Calculated properties

Experimentally, AgAlTe2 (I-42d) has a band gap of 2.27 eV (chalcopyrite, 300 K). At the LMBJ level, AgAlTe2 (I-42d, #122) shows a theoretical VBM–CBM gap of 1.99 eV. At the DFT (r2SCAN) level, Ba2ZrS2Te2 (I4/mmm) shows a theoretical VBM–CBM gap of 0.29 eV. At the vdW-DF2 level, WPt6Ti5 (Cmmm, #65) shows a theoretical VBM–CBM gap of 0.00 eV. According to TASK, Mg2CuInSe4 (P1, #1) (54% unlike-species pairs, P1 ordering) has a theoretical VBM–CBM gap of 0.50 eV. According to optB86b-vdW, C6H8N3O5Re (P-1, #2) (at p = 4 GPa) has a theoretical VBM–CBM gap of 3.03 eV. At the hybrid DFT (HSE06) level, Zr2TiV6Mn3 (Immm, #71) (+1% axial strain along [001] at fixed cross-section) shows a theoretical VBM–CBM gap of 0.00 eV. In the lab, WSSe (R3m) shows an optical gap of 1.84 eV (film, 1 layer, photoluminescence band centre). At the N12-SX level, WSSe (P3m1, #156) shows a theoretical VBM–CBM gap of 1.13 eV. According to WC, Ni2SiO4 (Fd-3m, #227) (-1.5% axial strain along [111] at fixed cross-section) has a theoretical VBM–CBM gap of 0.81 eV. At the N12 level, dimorphite (As4S3) (Pnma, #62) (at p = 1.5 GPa) shows a theoretical VBM–CBM gap of 1.75 eV. According to HSE12s, PuNi3 (Pm-3m, #221) has a theoretical VBM–CBM gap of 0.00 eV. Experimentally, unstrained SrO (Fm-3m) has a band gap of 5.7 eV. At the SCAN level, rock salt SrO (Fm-3m, #225) ((110) biaxial strain, ε∥ = +3%, ε⊥ = 0) shows a theoretical VBM–CBM gap of 3.75 eV. According to rev-vdW-DF2, SnSi4C (P3m1, #156) ((0001) biaxial strain, ε∥ = -3%, ε⊥ = 0) has a theoretical VBM–CBM gap of 0.00 eV. At the hybrid DFT (HSE06) level, CaAl2Se2S2 (P-4, #81) shows a theoretical VBM–CBM gap of 4.57 eV. According to DFT-LDA, KTlO (C2/m, #12) (under uniaxial strain of -2.4% in the [010] direction) has a theoretical VBM–CBM gap of 1.03 eV. At the hybrid DFT (HSE06) level, CsK2TlCl4 (P2/m, #10) (biaxial ε∥ = +1%, (010) plane) shows a theoretical VBM–CBM gap of 4.94 eV. At the PBEsol+DMFT level, MnFe5Al6 (P4/mmm, #123) (applied [110]–[001] shear of +1.12%) shows a theoretical VBM–CBM gap of 0.00 eV. According to PBEsol+DMFT, Rh3Co (Pm-3m, #221) (under uniaxial strain of -0.75% in the [110] direction) has a theoretical VBM–CBM gap of 0.00 eV. At the hybrid DFT (HSE06) level, NaVN2 (Fd-3m, #227) shows a theoretical VBM–CBM gap of 1.31 eV. At the hybrid DFT (HSE06) level, Hf5In3 (Cmmm, #65) shows a theoretical VBM–CBM gap of 0.00 eV. At the BEEF-vdW level, CsMnBr3 (P63/mmc) (remark: not the ground state) shows a theoretical VBM–CBM gap of 1.56 eV. When WS2 (P-6m2) is measured, the optical gap is 2.0 eV (film, 1 layer, photoluminescence). At the HSE06+D3 level, WS2 (P-6m2, #187) (at p = 4.5 GPa) shows a theoretical VBM–CBM gap of 1.68 eV. At the r²SCAN+D3(BJ) level, C4H9NO4Se (Pc, #7) (at p = 1.5 GPa) shows a theoretical VBM–CBM gap of 4.11 eV. At the DFT (PBEsol) level, ScCu7O12 (Im-3) (+3% biaxial strain in the (110) plane, other dimensions held) shows a theoretical VBM–CBM gap of 0.00 eV. According to HISS, TiCo2Ge (P4/mmm) has a theoretical VBM–CBM gap of 0.00 eV.